Simulation summary

| crystal | symmetry | case | functional | remark | result | experiment |
|---|---|---|---|---|---|---|
| Br4Cl2In2Pd | No. 139 | uniaxial strain ε = -1.5% along [001] | DFT-r2SCAN | - | theoretical energy gap 0.0 eV | - |
| CaO6RuSr2 | No. 87 | -0.8% (001) biaxial strain | PBEsol+DMFT | - | largest local d moment surviving at long times in the paramagnet 1.425 μ_B; highest instantaneous on-site magnetic moment of the d electrons 2.088 μ_B | - |
| SeTe2Zn3 | No. 15 | - | DFT-r2SCAN | - | average volume per atom 23 Å³/atom | - |
| Ga6Mo | No. 225 | - | SCAN+rVV10 | - | theoretical energy gap 0.0 eV | - |
| C2SeTe5Tl4 | No. 5 | - | DFT-HSE06 | doubtful: it includes the strain energy of another functional's geometry | formation enthalpy 0.2 eV atom⁻¹ | - |
| ScBi | Pm-3m | - | DFT-PBEsol | - | DOS within ~0.2 eV of E_F 1.475 states/eV per atom | - |
| Ag2Pd3 | No. 123 | -1% (001) biaxial strain | DFT-r2SCAN | - | average volume per atom 16 Å³/atom | - |
| Sr2NiAuAl4 | Amm2 | - | DFT-PBEsol | - | DOS within ~0.2 eV of E_F 0.469 states/eV per atom | - |
| Ca3N2 | P63/mmc | - | DFT (LDA) | - | hole conductivity effective mass (directional harmonic mean) 1.641 m₀; median optical transition energy 4.130 eV | - |
| lanthanum monoantimonide | No. 123 | - | BEEF-vdW | - | formation enthalpy -1.0 eV atom⁻¹ | LaSb (Fm-3m): formation enthalpy = -261.1 kJ/mol (300 K, direct-reaction isoperibol calorimetry) |
| Ag4AuIn3 | No. 10 | - | PET-OMat-S (machine-learned potential) | - | shear modulus (VRH average) 8.94 GPa; aggregate Young's modulus Y (VRH) 25.69 GPa; ν (Hill average) 0.436; isotropic aggregate V_P 2.796 km/s; transverse acoustic velocity v_T in polycrystalline form 0.942 km/s; Θ_D (elastic) 117.5 K | - |
| Ga2Y3Zn | No. 139 | I4/mmm configuration, 56% heteroatomic pairs | DFT (LDA) | - | theoretical energy gap 0.0 eV | - |
| C2CaF6O6S2 | No. 148 | -2.4% (0001) biaxial strain | evGW@r2SCAN | - | theoretical energy gap 11.3 eV | - |
| AlIn5P4Sb2 | No. 8 | uniaxial strain ε = +1% along [010] | DFT-r2SCAN | - | unit-cell parameter a 22.25 Å; cell length b 4.328 Å; unit cell dimension c 7.379 Å; theoretical density 4.805 g/cm^3; average nearest-neighbor distance 2.548 Å; shortest Sb–neighbor distance in the first coordination shell 2.634 Å | - |
| scandium monoantimonide | No. 194 | - | DFT-PBEsol | - | average volume per atom 25 Å³/atom | ScSb (Fm-3m): volume = 25.05 Å³/atom (diffraction) |
| Mg2C3 | Pnnm | +1% biaxial strain in the (001) plane | r2SCANh | - | theoretical energy gap 2.4 eV | - |